compound; symmetry; system; method; remark; result; experiment
BaSr3F4I4; I4mm; -; GGA-PBE; doubtful: the cell and its end members may not have kept one structure; BaFI–SrFI mixing energy (P4/nmm endmembers as reference) 9.438 meV per atom; -
ZrGeSi; F222; (110) surface, 8.9 Å film; r²SCAN; -; work function 4.0 eV; -
hexagonal Na3Ba3BiP2 (sodium barium bismuth phosphide); P-6; -; GGA-PBEsol; -; incompressibility 32 GPa; -
monoclinic Si5C3Ge2; Cm; -; r²SCAN; -; density of states within about 0.4 eV of the Fermi energy 0.115 states/eV per atom; -
galena (PbS); Fm-3m; -; HSE06; -; calculated bandgap energy 0.7 eV; band gap 0.41 eV (bulk)
Mg3AsBi; Pm; -; PET-MAD-S 1.6 (machine-learned potential); -; "GH 24.60 GPa; Hill Young's modulus EH 61.30 GPa"; -
monoclinic Ir4ZnAlB4 (iridium zinc aluminum boride); C2/m; -; PET-OMat-S (machine-learned potential); doubtful: it relaxed to a cell whose proportions differ from the given one's by over 8%; incompressibility 213 GPa; -
tetragonal CuO (copper oxide); P42/mmc; (1 0 1) slab, 5.0 Å thick; GGA-PBEsol; -; E_surf 0.6 J m⁻²; -
Hf3TiO8; I-42m; neutral Hf vacancy (4-fold site), 24-atom cell, from the pure elements; optB88-vdW; -; formation energy E_f 17.0 eV; -
trigonal KNa5Sb2 (potassium sodium antimonide); P3m1; -; PET-OMAD-S (machine-learned potential); -; ΔEf -0.4 eV/atom; -
monoclinic Tl3AsSe2S; Cm; (0 1 0) slab, 4.8 Å thick; WC; -; EA 2.5 eV; -
ZrGe3Si2N8; R-3m; Se substituting for N (next to 1 Si), 1 in 16; PET-OMat-S (machine-learned potential); -; substitutional energy 3.0 eV; -
3C-SiC; -; (1 1 0) slab, 10.8-Å-thick slab passivated with hydrogen; GGA-PBEsol; -; ionization potential 5.1 eV; -
monoclinic Ti2GeO6; C2; -; GGA-PBEsol; doubtful; "a 9.105 angstrom; cell parameter along the c axis 5.891 angstrom; mean bond length at the Ge site for 4-fold coordination 1.766 angstrom"; -
orthorhombic CaF2; -; (0 1 0) slab, 7.3 Å thick; HSE06@PBE; -; calculated bandgap energy 8.7 eV; bulk CaF2 (Fm-3m): band gap 12.1 eV (bulk)
tetragonal NaZnSb (sodium zinc antimonide); P4/nmm; (1 0 0) slab, 11.2 Å thick; GGA-PBE; -; E_surf 0.3 J m⁻²; -
SnGe2Sb6Te12; -; nanosheet; PW91; -; EA 4.3 eV; -
cubic Li2AuGe (lithium gold germanide); F-43m; Ga_{Au}, 1 out of 8; GGA-PBE; doubtful: the k-mesh, or the interpolation on it, may be too coarse; density of states within about 0.4 eV of the Fermi energy 0.225 states/eV per atom; -
MnP-type NiSi; Pnma; -; PBE+D2; -; density of states within about 0.2 eV of the Fermi energy 0.258 states/eV per atom; -
CsCl-type RuAl; -; -; GGA-PBEsol; -; "density of states within about 0.2 eV of the Fermi energy 0.806 states/eV per atom; Fermi velocity averaged over the Fermi surface 5.494 10⁵ m/s"; -
orthorhombic tridymite (SiO2); C2221; -; Tersoff (force field); -; cell volume per atom 16 Å^3/atom; volume 15.08 Å³/atom (diffraction)
hexagonal HfZrN2 (hafnium zirconium nitride); P-6m2; -; LDA; -; cell volume per atom 11 Å^3/atom; -
SrMgScCd; -; (110) film, about 8 Å thick, with Ba for the outermost Sr; GGA-PBEsol; -; density of states within about 0.2 eV of the Fermi energy 1.006 states/eV per atom; -
monoclinic HfZrS4 (hafnium zirconium sulfide); P2/m; Cl_{S} (next to 1 Hf and 2 Zr), at +2% equibiaxial strain parallel to the (100) plane ({0001} in the hexagonal setting), 1 of every 16 replaced; PET-MAD-S 1.6+D3(BJ) (machine-learned potential); -; substitutional energy -0.8 eV; -